First-principles data

Ge2Sc2Te5 (P-3m1), neutral tellurium interstitial (Te(i)), supercell of 36 atoms | r²SCAN0 (remark: doubtful) | calculated maximum gap around the Fermi energy: 0.971 eV | net spin magnetic moment per cell: 2 μB | largest local spin magnetic moment μ_spin: 0.677 μB
Mg3NiF8 (P2/m) | PBEsol | calculated maximum gap around the Fermi energy: 2.088 eV
ordered Si1.5Ge1.5N4 (Pm), substitutional cerium impurity at the silicon site (CeSi) (site 3 of 3), substitution level 1/6 | PBE (remark: doubtful) | calculated maximum gap around the Fermi energy: 1.307 eV
ordered In0.4Ga0.6N (C2), neutral vacancy on the nitrogen sublattice (VN) (site 1 of 3), supercell of 30 atoms | PBE | calculated maximum gap around the Fermi energy: 1.561 eV | calculated energy of the lowest unoccupied state relative to the highest occupied state: 0.000 eV [expt.: In0.4Ga0.6N (alloy, P63mc): band gap 2.05 eV (film, optical transmission)]
sulvanite-type copper tantalum sulfide, substitutional nickel impurity at the copper site (NiCu), substitution level 1/12 | AM05 | calculated maximum gap around the Fermi energy: 1.623 eV | calculated energy of the lowest unoccupied state relative to the highest occupied state: 0.000 eV [expt.: undoped Cu3TaS4 (P-43m): band gap 2.83 eV (powder, optical spectroscopy)]
Si2N2O (Cmc21), S substituting for N, 1 in 12 | HSE06@PBE | calculated maximum gap around the Fermi energy: 3.105 eV | calculated energy of the lowest unoccupied state relative to the highest occupied state: 2.016 eV | net spin magnetic moment per cell: 1 μB | largest local spin magnetic moment μ_spin: 0.250 μB
zinc-blende AlAs (F-43m), Se substituting for As, 1 in 16 | r2SCAN | calculated maximum gap around the Fermi energy: 1.679 eV | calculated energy of the lowest unoccupied state relative to the highest occupied state: 0.000 eV [expt.: undoped AlAs (zinc blende, F-43m): band gap 2.1 eV (photoresponse of surface barrier contact)]
LaCeCl6 (P-6) | r²SCAN0 (remark: doubtful) | calculated maximum gap around the Fermi energy: 5.378 eV
2H-molybdenum ditelluride | rev-vdW-DF2 | calculated maximum gap around the Fermi energy: 0.691 eV | calculated energy of the lowest unoccupied state relative to the highest occupied state: 0.691 eV [expt.: band gap 1.0 eV (single crystal, resistivity versus temperature)]
AlSb (I-4m2), neutral Al vacancy, under +1.6% of biaxial strain in the (001) plane, 54-atom cell | WC (remark: doubtful: the moment doesn't fit the electron count, so bands are partly filled on this k-mesh) | calculated maximum gap around the Fermi energy: 0.797 eV | calculated energy of the lowest unoccupied state relative to the highest occupied state: 0.000 eV [expt.: undoped AlSb (F-43m): band gap 1.6 eV]
ordered GaSe0.75S0.25 (P3m1) | LDA | calculated maximum gap around the Fermi energy: 0.765 eV | calculated energy of the lowest unoccupied state relative to the highest occupied state: 0.765 eV
stishovite (silicon dioxide) (P42/mnm), substitutional palladium impurity at the silicon site (PdSi), substitution level 1/8 | PBEsol | calculated maximum gap around the Fermi energy: 2.483 eV | calculated energy of the lowest unoccupied state relative to the highest occupied state: 1.070 eV [expt.: undoped SiO2 (P42/mnm): optical gap 8.75 eV (single crystal, 290 K, optical absorption threshold)]
CdB2ZrO6 (R-3) | vdW-DF-cx | calculated maximum gap around the Fermi energy: 3.707 eV | calculated energy of the lowest unoccupied state relative to the highest occupied state: 3.707 eV
Si7Ge (Cm) | r2SCAN | calculated maximum gap around the Fermi energy: 0.593 eV | calculated energy of the lowest unoccupied state relative to the highest occupied state: 0.593 eV
TiSnS3Se (P3m1), neutral vacancy on the sulfur sublattice (VS) (site 2 of 3), supercell of 24 atoms | PBE0 (remark: doubtful: the cells may differ in a second way, such as a distortion that only some of them made, so their differences needn't come from the stated change) | calculated maximum gap around the Fermi energy: 1.398 eV | calculated energy of the lowest unoccupied state relative to the highest occupied state: 1.398 eV
tin carbide (P63mc), neutral carbon interstitial (C(i)), supercell of 36 atoms | PBEsol (remark: doubtful: the moment doesn't fit the electron count, so bands are partly filled on this k-mesh) | calculated maximum gap around the Fermi energy: 0.498 eV | calculated energy of the lowest unoccupied state relative to the highest occupied state: 0.000 eV
ordered W0.25Mo0.75S1.5Se0.5 (P3m1), substitutional antimony impurity at the selenium site (SbSe) (next to 3 W), substitution level 1/6 | PBE (remark: doubtful: the moment doesn't fit the electron count, so bands are partly filled on this k-mesh) | calculated maximum gap around the Fermi energy: 0.281 eV | calculated energy of the lowest unoccupied state relative to the highest occupied state: 0.000 eV
rhombohedral boron nitride, neutral oxygen interstitial (O(i)), supercell of 50 atoms | r²SCAN+rVV10 | calculated maximum gap around the Fermi energy: 3.793 eV | calculated energy of the lowest unoccupied state relative to the highest occupied state: 3.793 eV [expt.: undoped BN (3-layer polytype, R3m): optical gap 5.95 eV (8 K, micro-photoluminescence)]
ordered ScGa0.5Al0.5O3 (Cm), substitutional chlorine impurity at the oxygen site (ClO) (next to 1 Al, 1 Ga and 2 Sc), substitution level 1/24 | HSE03 | calculated maximum gap around the Fermi energy: 3.276 eV | calculated energy of the lowest unoccupied state relative to the highest occupied state: 0.742 eV | net spin magnetic moment per cell: 1 μB | largest local spin magnetic moment μ_spin: 0.209 μB
WMoS2Se2 (P3m1), neutral W-on-Mo antisite (next to 6 Se), 36-atom cell | HSE06@PBE | calculated maximum gap around the Fermi energy: 1.213 eV | calculated energy of the lowest unoccupied state relative to the highest occupied state: 1.213 eV [expt.: WMoS2Se2 (alloy, P63/mmc): optical gap 1.74 eV (nanostructure, UV-Vis absorbance)]
GeSi2N4 (Pm), substitutional carbon impurity at the nitrogen site (CN) (site 6 of 8), substitution level 1/16 | HSE06@PBE | calculated maximum gap around the Fermi energy: 2.422 eV | calculated energy of the lowest unoccupied state relative to the highest occupied state: 1.929 eV | net spin magnetic moment per cell: 1 μB | largest local spin magnetic moment μ_spin: 0.225 μB
Ga2S2Te (I41md) | HSE06@PBE | calculated maximum gap around the Fermi energy: 2.862 eV | calculated energy of the lowest unoccupied state relative to the highest occupied state: 2.862 eV
Hf3SnO8 (P-43m), neutral oxygen interstitial (O(i)), supercell of 24 atoms | HSE06@PBE | calculated maximum gap around the Fermi energy: 4.783 eV | calculated energy of the lowest unoccupied state relative to the highest occupied state: 4.783 eV
ordered Ge0.25Si0.75 (P3m1) | PBE0 | calculated maximum gap around the Fermi energy: 1.451 eV | calculated energy of the lowest unoccupied state relative to the highest occupied state: 1.451 eV